Simulation summary

1. Pt3Ni3Al2 (Pmmm): LDA near-Fermi-level density of states (DOS, window half-width ≈ 0.2 eV) 0.907 states/eV per atom, DOS spin polarization near E_F -22.39 %, maximum atom-resolved spin moment 0.289 μ_B
2. Hg2AsBr (R3m): revPBE near-Fermi-level density of states (DOS, window half-width ≈ 0.2 eV) 0.139 states/eV per atom
3. WMoS2Se2 (Pm), +1% biaxial strain in the (001) plane: rev-vdW-DF2 mean atomic volume 20 Å³ per atom
4. Al3P3As8 (P-6): GGA-PBEsol near-Fermi-level density of states (DOS, window half-width ≈ 0.4 eV) 0.292 states/eV per atom
5. MgCd2SnO4 (Amm2), +1% uniaxial strain along [010]: optB86b-vdW directionally averaged hole effective mass (harmonic mean) 0.673 m₀
6. MoRu2Co (P4/mmm): GGA-PBE (remark: without LO-TO splitting) maximum zone-center phonon frequency (no LO-TO splitting) 193 1/cm
7. WCu (Pm-3m): GGA-PBE (remark: doubtful: it includes the strain energy of another functional's geometry) total energy with respect to the CuPt structure type 206.0 meV per atom
8. Ga3P2As (Cc), -3% biaxial strain in the (001) plane: GGA-PBE mean atomic volume 21 Å³ per atom
9. Ge5Si (Imm2), -0.75% biaxial strain in the (001) plane: LDA lowest ω_opt(Γ) (< 0 if imaginary) 81.53 1/cm
10. Cr2Tl (I4/mmm), +0.5% uniaxial strain along [001]: GGA-PBEsol lowest ω_opt(Γ) (< 0 if imaginary) 123.9 1/cm
11. InGaAl2N4 (P3m1): GGA-PBE mean atomic volume 12 Å³ per atom
12. rubidium bromide (RbBr) (P63/mmc): r²SCAN (remark: doubtful: it includes the strain energy of another functional's geometry) total energy with respect to the NaCl-type structure 65.25 meV per atom
13. barium metaplumbate (BaPbO3) (Imma), -0.5% uniaxial strain along [100]: GGA-PBE theoretical min. direct gap 0.234 eV
14. Ni5Pd3 (I4/mmm), +1% biaxial strain in the (001) plane: GGA-PBEsol total magnetic moment per atom 0.6 μB per atom
15. WTiSiGe (Pmm2): r²SCAN lattice parameter a 3.096 Å, unit cell dimension b 8.069 Å, unit cell dimension c 4.838 Å, volumetric mass density 9.134 g/cm3, average nearest-neighbour interatomic distance 2.613 Å
16. germanium-I: GGA-PBEsol (remark: without LO-TO splitting) maximum zone-center phonon frequency (no LO-TO splitting) 285 1/cm [experiment: highest zone-centre phonon 301 cm⁻¹ (Raman spectroscopy)]
17. hcp ruthenium, +0.75% biaxial strain in the (0001) plane: WC near-Fermi-level density of states (DOS, window half-width ≈ 0.2 eV) 0.793 states/eV per atom, average v_F 6.765 10⁵ m/s
18. cadmium iodide (CdI2) (R-3m): r2SCAN+rVV10 bulk modulus K 19 GPa [experiment: CdI2 (phase not stated): bulk modulus 17.4 GPa]
19. MgSnO2 (P4mm): PBE+D3(BJ) lattice parameter a 3.864 Å, unit cell dimension c 4.584 Å, volumetric mass density 4.246 g/cm3, average nearest-neighbour interatomic distance 2.057 Å
20. CsRbCa2I6 (P4/mmm): GGA-PBEsol volumetric mass density 3.915 g/cm3, average nearest-neighbour interatomic distance 3.290 Å, lattice parameter a 6.080 Å, unit cell dimension c 12.16 Å, mean distance d_avg of the 6 nearest atoms from the Ca site 3.040 Å
21. YTi4Cu3O12 (Im-3): HSE total magnetic moment per atom 0.1 μB per atom
22. AuNiPdSn (P3m1): GGA-PBEsol enthalpy of formation 0.1 eV atom⁻¹
23. bcc iron: LDA mean atomic volume 11 Å³ per atom [experiment: volume 11.70 Å³/atom (8 K, diffraction)]
24. CuAuBrI (Pmm2), at 4.5 GPa: GGA-PBEsol lattice parameter a 4.067 Å, unit cell dimension b 4.117 Å, unit cell dimension c 5.987 Å, volumetric mass density 7.742 g/cm3, average nearest-neighbour interatomic distance 2.472 Å, shortest center-to-vertex distance in the Cu coordination polyhedron 2.388 Å
25. Cs2AuTlI6 (P4/mmm), at 2 GPa: GGA-PBEsol mean atomic volume 38 Å³ per atom
26. MnNi2 (P-3m1): LDA (remark: without LO-TO splitting) maximum zone-center phonon frequency (no LO-TO splitting) 297 1/cm
27. TiVMoSi6 (P2): PET-MAD-S 1.6 (machine-learned potential) (remark: without LO-TO splitting) maximum zone-center phonon frequency (no LO-TO splitting) 424 1/cm
28. Pb2SnTiO6 (P4/mmm): GGA-PBE (remark: without LO-TO splitting) maximum zone-center phonon frequency (no LO-TO splitting) 697 1/cm
29. ScBN2 (P3m1): PET-OMAD-S (machine-learned potential) (remark: doubtful: the cell is unstable against strain in DFT) C11 -777.4 GPa, C12 1078 GPa, C13 147.1 GPa, C33 365.3 GPa, C44 -419.2 GPa
30. MoSeTe, nanosheet, +2.4% uniaxial strain in its plane, at right angles to a shortest lattice vector: GGA-PBE ionization potential 5.1 eV
31. ordered Ge0.125Si0.875 (P-4m2), -2% biaxial strain in the (001) plane: GGA-PBE mean atomic volume 20 Å³ per atom
32. Sr2ScNbO6 (Amm2), +3% biaxial strain in the (010) plane: WC strain energy per atom 19.72 meV per atom, mean in-plane stress (negative in compression) 7.364 GPa